Simulation summary

Formula & Symmetry & Case & experimental value & Method & Result \\
\hline
W2B & I4/mcm & - & volume = 12.26 Å³/atom (diffraction) & PBEsol & V/N 12 Å³ per atom \\
La3Ga2Ge4 & - & (001) film, thickness ≈ 8 Å, indices referred to the ordered cell, Sn substituted for the outermost Ga & - & optB88-vdW & computed E_gap 0.0 eV \\